{"compound": "Gd3B2O9H3", "space_group": "No. 9", "method": "an estimate of Ce³⁺'s light (r2SCAN+U ΔSCF and a learned potential's force constants)", "estimated Stokes shift of Ce³⁺ [eV]": 0.77, "estimated width of each of Ce³⁺'s two emission bands at 300 K [meV]": 359}
{"compound": "Gd2SCl4", "space_group": "No. 15", "method": "an estimate of Ce³⁺'s light (r2SCAN+U ΔSCF and a learned potential's force constants)", "estimated Stokes shift of Ce³⁺ [eV]": 0.17, "estimated width of each of Ce³⁺'s two emission bands at 300 K [meV]": 160}
{"compound": "BaY2O4", "space_group": "Pnma", "system": "site: Ba", "method": "an estimate of Ce³⁺'s light (r2SCAN+U ΔSCF and a learned potential's force constants)", "estimated Stokes shift of Ce³⁺ [eV]": 0.23, "estimated width of each of Ce³⁺'s two emission bands at 300 K [meV]": 191}
{"compound": "SrB2S4", "space_group": "R-3", "method": "an estimate of Ce³⁺'s light (PBEsol ΔSCF and a learned potential's force constants)", "estimated Stokes shift of Ce³⁺ [eV]": 0.37, "estimated width of each of Ce³⁺'s two emission bands at 300 K [meV]": 238}
{"compound": "YBO3", "space_group": "No. 63", "method": "an estimate of Ce³⁺'s light (PBEsol ΔSCF and a learned potential's force constants)", "estimated Stokes shift of Ce³⁺ [eV]": 0.08, "estimated width of each of Ce³⁺'s two emission bands at 300 K [meV]": 120}
{"compound": "Sc6Ba5O14", "space_group": "No. 36", "system": "site: Ba2", "method": "an estimate of Ce³⁺'s light (PBEsol ΔSCF and a learned potential's force constants)", "estimated Stokes shift of Ce³⁺ [eV]": 0.56, "estimated width of each of Ce³⁺'s two emission bands at 300 K [meV]": 299}
{"compound": "barium tetragermanate-type BaSi4O9", "space_group": "No. 150", "method": "an estimate of Ce³⁺'s light (PBEsol ΔSCF and a learned potential's force constants)", "estimated Stokes shift of Ce³⁺ [eV]": 0.16, "estimated width of each of Ce³⁺'s two emission bands at 300 K [meV]": 167}
{"compound": "Sr3B2S6", "space_group": "R-3c", "method": "an estimate of Ce³⁺'s light (r2SCAN+U ΔSCF and a learned potential's force constants)", "estimated Stokes shift of Ce³⁺ [eV]": 0.15, "estimated width of each of Ce³⁺'s two emission bands at 300 K [meV]": 151}
{"compound": "Al2CaO4", "space_group": "No. 11", "method": "an estimate of Ce³⁺'s light (r2SCAN+U ΔSCF and a learned potential's force constants)", "estimated Stokes shift of Ce³⁺ [eV]": 0.20, "estimated width of each of Ce³⁺'s two emission bands at 300 K [meV]": 194}
{"compound": "CaSi2O5", "space_group": "P-1", "method": "an estimate of Ce³⁺'s light (r2SCAN+U ΔSCF and a learned potential's force constants)", "estimated Stokes shift of Ce³⁺ [eV]": 0.30, "estimated width of each of Ce³⁺'s two emission bands at 300 K [meV]": 228}
{"compound": "AlLaBaO4", "space_group": "No. 19", "method": "an estimate of Ce³⁺'s light (r2SCAN+U ΔSCF and a learned potential's force constants)", "estimated Stokes shift of Ce³⁺ [eV]": 0.33, "estimated width of each of Ce³⁺'s two emission bands at 300 K [meV]": 233}
{"compound": "delta′-SrSiO3", "space_group": "No. 14", "method": "an estimate of Ce³⁺'s light (r2SCAN+U ΔSCF and a learned potential's force constants)", "estimated Stokes shift of Ce³⁺ [eV]": 0.24, "estimated width of each of Ce³⁺'s two emission bands at 300 K [meV]": 195}
{"compound": "GdLiO2", "space_group": "No. 62", "method": "an estimate of Ce³⁺'s light (PBEsol ΔSCF and a learned potential's force constants)", "estimated Stokes shift of Ce³⁺ [eV]": 0.27, "estimated width of each of Ce³⁺'s two emission bands at 300 K [meV]": 224}
{"compound": "SrN3Cl", "space_group": "No. 11", "method": "an estimate of Ce³⁺'s light (r2SCAN+U ΔSCF and a learned potential's force constants)", "estimated Stokes shift of Ce³⁺ [eV]": 0.39, "estimated width of each of Ce³⁺'s two emission bands at 300 K [meV]": 249}
{"compound": "thortveitite-type Ca2As2O7", "space_group": "C2/m", "method": "an estimate of Ce³⁺'s light (r2SCAN+U ΔSCF and a learned potential's force constants)", "remark": "in a strongly distorted host", "estimated Stokes shift of Ce³⁺ [eV]": 0.19, "estimated width of each of Ce³⁺'s two emission bands at 300 K [meV]": 186}
{"compound": "LaKSiO4", "space_group": "No. 62", "method": "an estimate of Ce³⁺'s light (r2SCAN+U ΔSCF and a learned potential's force constants)", "estimated Stokes shift of Ce³⁺ [eV]": 0.60, "estimated width of each of Ce³⁺'s two emission bands at 300 K [meV]": 327}